First-principles data

- TiNiAl [P3m1]: PBE (remark: without LO-TO splitting) highest phonon wavenumber at q = 0 (without LO–TO splitting) 303 cm⁻¹
- SnSi2N4 [Imma, No. 74]: PET-MAD-S 1.6+D3(BJ) (machine-learned potential) (remark: without LO-TO splitting) highest phonon wavenumber at q = 0 (without LO–TO splitting) 900 cm⁻¹
- GeSb2S2Te2, 2D sheet: rVV10 (remark: doubtful) electron affinity (EA) 5.58 eV
- Ag6CrO5 [Cmcm, No. 63]: PBE+U a-axis lattice constant 11.09 angstrom, unit-cell edge length b 5.599 angstrom, c 10.69 angstrom
- MnNiGaSn [F-43m, No. 216]: AM05 net magnetic moment μ 0.90 μ_B/atom
- VPt2Te6 [C2/m, No. 12]: PBE+D3(BJ) cell volume per atom 24.6 Å^3/atom
- Ba2BiTaO6 [R-3, No. 148]: PBEsol a-axis lattice constant 6.075 angstrom, c 14.60 angstrom, theoretical density 8.118 g/cm3, mean nearest-neighbor separation 2.164 angstrom
- Hg2Zn2S3Se [P3m1, No. 156]: PBEsol cell volume per atom 23.0 Å^3/atom
- LiAg3Cl2Br2 [P4mm], +2% uniaxial strain along [100]: GFN1-xTB (tight binding) cell volume per atom 22.4 Å^3/atom
- Cu4AlGa3O8 [P-3m1], -2.4% biaxial strain in the (0001) plane: PBE calculated VBM–CBM gap 1.00 eV
- InGa2N3 [I-4m2, No. 119], (001)-plane biaxial strain: +2%: HSE06@PBE calculated VBM–CBM gap 1.75 eV
- matlockite-type BaFBr [P4/nmm], +1.2% uniaxial strain along [110]: PBEsol calculated smallest valence-to-conduction band gap at the same k-point 4.684 eV; vs observed: unstrained BaFBr (P4/nmm): band gap = 8.3 eV (excitation spectrum threshold)